SnGeC2 (P21/m) by PET-OMat-S (machine-learned potential) → ΔE_f 0.6 eV/atom
TeSe11 (C2) by PET-OMAD-S+D3(BJ) (machine-learned potential) (remark: doubtful: it relaxed to a cell whose proportions differ from the given one's by over 8%) → ΔE_f 0.0 eV/atom
Sc3Cd2AgSn3 (Amm2) by SevenNet-0 (machine-learned potential) → ΔE_f -0.4 eV/atom
monoclinic Ga2Al3As5 (No. 8) by SCAN (remark: doubtful: it includes the strain energy of another functional's geometry) → ΔE_f -0.5 eV/atom
trigonal lanthanum lutetium oxide (No. 156) by DFT (r2SCAN) (remark: doubtful: it includes the strain energy of another functional's geometry) → ΔE_f -3.8 eV/atom
orthorhombic SrCaTiMnO6 (No. 47) by WC (remark: doubtful: it includes the strain energy of another functional's geometry) → ΔE_f -2.8 eV/atom
trigonal Ti2Co2NiSi4 (No. 156) by DFT (PBE) (remark: doubtful: it includes the strain energy of another functional's geometry) → ΔE_f -0.4 eV/atom
trigonal titanium disulfide (No. 164) by PET-OMat-S (machine-learned potential) (remark: doubtful: it includes the strain energy of another functional's geometry) → ΔE_f -1.3 eV/atom; vs measured: formation enthalpy -407.1 kJ/mol (hexagonal, 298 K)
monoclinic W4S5Te3 (No. 8) by DFT-LDA (remark: doubtful: it includes the strain energy of another functional's geometry) → ΔE_f -0.6 eV/atom
hexagonal ZrFe6Ge6 (No. 191) by MACE-MPA-0 (machine-learned potential) → ΔE_f -0.3 eV/atom
FeCoB2 (Pmn21) by MACE-MPA-0 (machine-learned potential) → ΔE_f -0.4 eV/atom
trigonal PtSeTe (No. 156), free-standing 2D crystal, thickness 1 layer by PBE+D3(BJ) → ΔE_f -0.3 eV/atom
MoSeTe (P21/m), sheet, 1 layer by DFT-LDA (remark: doubtful: it includes the strain energy of another functional's geometry) → ΔE_f -0.4 eV/atom
monoclinic In3Ga3Al2Sb8 (No. 8) by PET-MAD-S 1.6 (machine-learned potential) → ΔE_f -0.2 eV/atom
orthorhombic titanium monosilicide (No. 65) by WC (remark: doubtful: it includes the strain energy of another functional's geometry) → ΔE_f -0.6 eV/atom; vs measured: TiSi (Pnma): formation enthalpy -145 kJ/mol (direct reaction calorimetry)
rhombohedral GaAl4As4Sb (No. 160) by DFT (PBE) → ΔE_f -0.4 eV/atom
orthorhombic InAlPAs (No. 31) by LAK (remark: doubtful: it includes the strain energy of another functional's geometry) → ΔE_f -0.5 eV/atom
tetragonal MoWO6 (No. 99) by DFT (r2SCAN) → ΔE_f -2.2 eV/atom
trigonal InGaAlAs3 (No. 156) by PBE+D3(BJ) (remark: doubtful: it includes the strain energy of another functional's geometry) → ΔE_f -0.3 eV/atom
MgZn5O6 (P31m) by SevenNet-l3i5 (machine-learned potential) → ΔE_f -1.6 eV/atom
rhombohedral Al5As4Sb (No. 160) by DFT (r2SCAN) (remark: doubtful: it includes the strain energy of another functional's geometry) → ΔE_f -0.5 eV/atom
orthorhombic InGaAlSb3 (No. 44) by PET-MAD-S 1.6+D3(BJ) (machine-learned potential) → ΔE_f -0.2 eV/atom
monoclinic Pd2CdHg3Al2 (No. 6) by MACE-MPA-0 (machine-learned potential) → ΔE_f -0.2 eV/atom
tetragonal Hf5CP4 (No. 87) by DFT (PBE) → ΔE_f -1.2 eV/atom